At the r²SCAN+rVV10 level, tetragonal NaSbSe2 (space group P4_12_12, #92) shows a mean atomic volume of 26 Å³/atom.

At the DD-r²SCANH with spin-orbit coupling level, triclinic barium tetrapolyphosphate (space group P1, #1) shows a DD-r²SCANH direct–fundamental gap difference Eg,dir − Eg of 0.00 eV.

According to r²SCAN+rVV10, orthorhombic KCu2TaSe4 (space group Ama2, #40) has a rigidity modulus of 12 GPa and an elastic modulus (E) of 32 GPa.

According to r²SCAN, hexagonal KVBr3 (space group P6_3/m, #176) has a ρ_calc of 3.69 g/cc and a cohesive energy per atom of 3.48 eV per atom.

At the PBEsol+DMFT at 600 K level, monoclinic ordered K0.5Na0.5NiO2 (space group C2/m, #12) (double counting: following, kelvin: 600) shows a share of the density of states projected onto magnetic ions at the poorer edge of that gap of 48 %.

At the HSEsol level, orthorhombic TlAcSe2 (space group Amm2, #38) shows a mean atomic volume of 28 Å³/atom.

At the GGA-PBE level, orthorhombic UTa5Si3 (space group Fmmm, #69) shows a mean atomic volume of 17 Å³/atom.

According to r²SCAN, cubic LuC (space group Pm-3m, #221) has a mean atomic volume of 18 Å³/atom.

At the GGA-PBE level, trigonal KZr2F9 (space group P-3m1, #164) shows a ρ_calc of 2.46 g/cc, an E_hull (compound itself excluded from the hull) of -12 meV atom⁻¹ and a cohesive energy per atom of 5.59 eV per atom.

According to GGA-PBE, Rb2PdC2 (space group P-3m1) has a theoretical smallest direct gap of 1.53 eV. As measured, it has a smallest direct gap of 2.77 eV (powder, diffuse reflectance).

At the GGA-PBEsol level, rhombohedral LiRhSe2 (space group R3m, #160) shows an E_form of -0.7 eV per atom.

According to GGA-PBE, cubic FePS (space group P2_13, #198) has a mean atomic volume of 14 Å³/atom.

At the GGA-PBE level, tetragonal Li2MgTiO4 (space group I-4m2, #119) shows an E_form of -2.6 eV per atom.

According to r²SCAN, cubic caesium hexafluorogermanate (space group Fm-3m, #225) has a theoretical band gap of 7.4 eV.

At the r²SCAN+rVV10 level, RbWMoBr7 (space group P1) shows a magnetization M of 0.0 μB/atom.

According to DD-r²SCANH with spin-orbit coupling, tetragonal lithium tetraselenophosphate (space group I-42m, #121) has a DD-r²SCANH direct–fundamental gap difference Eg,dir − Eg of 0.00 eV.